Simulation summary

According to r²SCAN, Cu15Sb4BSe20 (space group I-4) has a volume of 22 Å³/atom. At the r²SCAN level, dimagnesium tricarbide (Mg2C3) (space group C2/m, no. 12) shows a volume of 11 Å³/atom. According to r2SCAN+rVV10, Nb2PdSe6 (space group Cmc2_1, no. 36) has a volume of 23 Å³/atom. According to r²SCAN, SnIrO4 (space group Cmmm, no. 65) has a volume of 11 Å³/atom. At the r2SCAN+rVV10 level, zinc(II) chloride (ZnCl2) (space group P-3m1, no. 164) shows a volume of 21 Å³/atom. When ZnCl2 (P21/c) is measured, the volume is 25.10 Å³/atom (diffraction). At the r2SCAN+rVV10 level, Ba7SrBi4Rh3IrO20 (space group P1, no. 1) shows a volume of 16 Å³/atom. According to r²SCAN, CaHg3O2 (space group C2/m) has a volume of 19 Å³/atom. According to r2SCAN+rVV10, CsThIr3Si3 (space group P4/nmm) has a volume of 24 Å³/atom.